Calculated properties

With BEEF-vdW, we obtain for tetragonal Al3LaZn [No. 119] (on the lattice of LaZnGa3) an electronic density of states near the Fermi level (within about 0.2 eV) of 0.303 states/eV per atom.

Calculations on tetragonal Cu3Nb [No. 139] with DFT-r2SCAN (remark: without LO-TO splitting) yield a maximum zone-center phonon frequency (no LO-TO splitting) of 239 cm⁻¹.

Calculations on alpha-SSn [No. 62] with DFT-r2SCAN yield a volume per atom of 25.5 Å3/atom. Measurements on it find a volume of 24.19 Å³/atom (diffraction).

With DFT-r2SCAN, we obtain for MgCN2 [Pnma] a volume per atom of 10.5 Å3/atom.

Calculations on LiAgTeBr6 [R3] with PET-MAD-S 1.6+D3(BJ) (machine-learned potential) yield a bulk modulus K of 16 GPa.

With r²SCAN-L, we obtain for B1 CdO (-2.4% uniaxial strain along [001]) an electronic density of states near the Fermi level (within about 0.2 eV) of 0.142 states/eV per atom, an E(ε) − E(0) of 3.723 meV atom⁻¹ and a uniaxial stress (tension positive) of -3.791 GPa.

With AM05, we obtain for monoclinic InN3ScY [No. 10] (remark: doubtful: it includes the strain energy of another functional's geometry) an E_form of -1.32 eV/atom.

Calculations on NbRu4Mo [P-6m2] with PET-OMat-S (machine-learned potential) yield a volume per atom of 15.0 Å3/atom.

With DFT-HSE06, we obtain for cubic Ag2SrY [No. 225] (on the lattice of SrMg2Y) an electronic density of states near the Fermi level (within about 0.2 eV) of 0.817 states/eV per atom and an average v_F of 5.494 10⁵ m/s.

Calculations on tetragonal CaSi3Zn [No. 107] with DFT-PBEsol yield an electronic density of states near the Fermi level (within about 0.2 eV) of 0.286 states/eV per atom, a ħω_p (directional average) of 6.828 eV, a Drude plasma frequency for light polarized in the basal plane of 8.130 eV, a ρ_0λ averaged over transport directions of 11.93 10⁻¹⁶ Ω m² and a ρλ figure of merit for basal-plane transport of 8.670 10⁻¹⁶ Ω m².

With DFT-PBEsol, we obtain for Ru2Ir [P63/mmc] a basal-plane ρ_e-ph at room temperature of 7.235 micro-ohm cm, a phonon contribution to the c-axis resistivity at room temperature of 6.899 micro-ohm cm, a λ_e-ph of 0.405 and an electron mean free path at room temperature of 7.771 nm.

Calculations on tetragonal Cu3GaMg4 [No. 123] with DFT-HSE06 yield a calculated bandgap of 0.00 eV.